Computed values

r2SCAN+rVV10 gives BaFeAlSe4 in P-1 a formation energy of -1.21 eV/atom.

DFT (r2SCAN) gives Be3O(CN2)2 in I-4m2 a formation energy of -1.00 eV/atom.

a learned potential, harmonic, on a structure that the potential relaxed and DFT didn't predicts that Na6Mn5Te8 in C2 has a lowest Γ-point optical phonon frequency from a machine-learned potential (negative if imaginary) of 25 cm⁻¹, a highest zone-centre mode wavenumber from an ML force field neglecting LO/TO splitting of 223 cm⁻¹, a lowest phonon frequency at cell-doubling wavevectors from a machine-learning potential (negative if imaginary) of 11 cm⁻¹, a frequency of the most unstable phonon mode with a machine-learned interatomic potential (negative, or 0 if all modes are stable) of 0 cm⁻¹, a maximum phonon frequency (machine-learning potential) of 228 cm⁻¹ and an average phonon frequency from a machine-learning interatomic potential of 115 cm⁻¹.

DFT (r2SCAN) predicts that CsRbAl2F8 in P4/mmm has a V/N of 14.7 Å³ per atom.

DFT (r2SCAN) gives FrCs2AgAt4 in Cm a density ρ of 5.76 g/cm³ and an energy above the lowest-energy combination of other phases of 40 meV atom⁻¹.

r2SCAN+rVV10 predicts that K2OsI6 in P21/c has a formation energy of -0.70 eV/atom.

r2SCAN+rVV10 gives YAuTe2 in Pmn21 a formation energy of -1.05 eV/atom.

G0W0@r2SCAN gives Li5Tc3O13 in P2_1 (start: r²SCAN) a minimum direct band gap Eg (G0W0 on r2SCAN) of 3.00 eV and an offset of the smallest direct gap above the band gap in G0W0 starting from r2SCAN of 0.02 eV.

DFT (r2SCAN) predicts that SrEuMgNbO6 in Cm has a formation energy of -3.13 eV/atom.

BEEF-vdW predicts that Lu2NBr2 in P-3m1 (compare: mixture) has a formation energy calculated with the BEEF-vdW functional of -1.623 eV/atom, a BEEF-vdW ensemble standard deviation of the formation energy of 0.147 eV/atom, a spread in the energy relative to the mixture of competing phases of 35 meV atom⁻¹ and a fraction of the ensemble in which it is lower in energy than the mixture of competing phases of 3 %.

DFT (PBEsol) predicts that FeV2S4 in C2/m has a maximum local magnetic moment of 0.91 μB, a saturation magnetization of 0.00 T, a magnitude of the spin polarisation of the Fermi-level density of states of 0.0 % and an energy advantage of parallel spin alignment over the best alternative arrangement of -19 meV per magnetic atom.

r2SCAN+rVV10 predicts that Hg4CdO5 in C2 has a bulk modulus B of 58 GPa.

DFT (r2SCAN) gives TlSbSe2 in P21/m a density ρ of 6.89 g/cm³, an energy above the lowest-energy combination of other phases of -10 meV atom⁻¹ and a cohesive energy (E_coh) of 2.81 eV/atom.

DFT (r2SCAN) predicts that EuZnSn in Pnma has a formation energy of -0.62 eV/atom.

r2SCAN+D4 predicts that Si2I3Br2 in P-1 has a V/N of 38.8 Å³ per atom.

r2SCAN+U gives orthorhombic ErFeO3 a V/N of 11.1 Å³ per atom. Measurements on it find a volume of 11.15 Å³/atom (diffraction).

DFT (r2SCAN) predicts that CuHgReO4 in F-43m has a formation energy of -1.19 eV/atom.

DFT (r2SCAN) gives Ni6Ge2Si in P-62m a net magnetic moment μ of 0.00 μ_B/atom.

r2SCAN+U gives K2CuMoF6 in P2_1/c (remark: the magnetic order is undecided) a maximum local magnetic moment of 1.74 μB, a saturation magnetization of 0.23 T and an energy advantage of parallel spin alignment over the best alternative arrangement of 0.0 meV per magnetic atom.

DFT (r2SCAN) predicts that Pb2Th3O8 in P4/mmm has a V/N of 18.9 Å³ per atom.

DFT (r2SCAN) gives CoHBO3 in P-1 a V/N of 9.1 Å³ per atom.

DFT (r2SCAN) predicts that MnFeIn2O6 in Pc has a V/N of 11.3 Å³ per atom.

PBEsol+DMFT at 600 K with a fixed double counting, paramagnetic gives NaNi2S2 in I4/mmm (double counting: fixed, kelvin: 600) a DMFT gap in the paramagnetic phase of 0.0 eV, a DMFT quasiparticle mass enhancement m*/mb of 1.7, a coefficient of the T-linear electronic heat capacity per formula unit in DMFT of 20.4 mJ/(mol K²), a maximum persistent local moment μ_loc (one Cartesian component, paramagnetic DMFT) of 0.3 μB and a largest DMFT instantaneous local moment m_inst along the spin quantisation axis of 1.07 μB.

hybrid DFT (HSE06) gives RbFe(O2)(S2O6) in P2/m a formation energy of -1.22 eV/atom.